Computed values

formula, space group, system, functional, remark, result, expt.
Lu, P63/mmc, -, r2SCAN+D3, -, net spin moment 0.57 Bohr magnetons per atom, -
L12 LaPd₃, -, -, HSEsol, -, average volume per atom 17.9 Å³ per atom, volume 18.85 Å³/atom (diffraction)
Bi₁₂GeO₂₀, I23, on the r2SCAN structure, G₀W₀@HSE06, -, computed bandgap 4.15 eV, band gap 3.25 eV (photoconductivity)
seligmannite PbCuAsS₃, -, -, vdW-DF-cx, -, average volume per atom 21.9 Å³ per atom, volume 22.44 Å³/atom (diffraction)
rubidium iron molybdate, P-3m1, -, r2SCAN+D3, D3 may have made this false; the highest of several in any direction; with HSE06's ε∞, wavenumber of the LO mode at the zone centre 968 cm-1, -
La₁₀OSe₁₄, I4₁/acd, -, r2SCAN+D4, -, formation energy per atom -2.47 eV per atom, -
molybdenum(III) bromide, Pmmn, -, HSEsol, -, spin moment per Mo atom 1.95 μB, -
germanium, -, on the r2SCAN structure, DFT-HSE06, -, computed bandgap 0.77 eV, -
Bi3(TeO6)(BO3), P63, -, DFT (LDA), -, computed direct band gap 2.88 eV, -
antifluorite Mg2Sn, Fm-3m, -, BLYP, -, elastic constant C33 66.7 GPa; elastic constant C44 30.1 GPa; elastic constant C66 30.1 GPa, C44 36.6 GPa (300 K)
NaCl-type lithium bromide, -, -, PBE+D3, -, incompressibility 31 GPa, "bulk modulus 24.27 GPa (NaCl structure, Murnaghan fit to 45 kbar, piston displacement compression)"
yttrium nickel borocarbide, I4/mmm, -, BEEF-vdW, -, net spin moment 0.00 Bohr magnetons per atom, -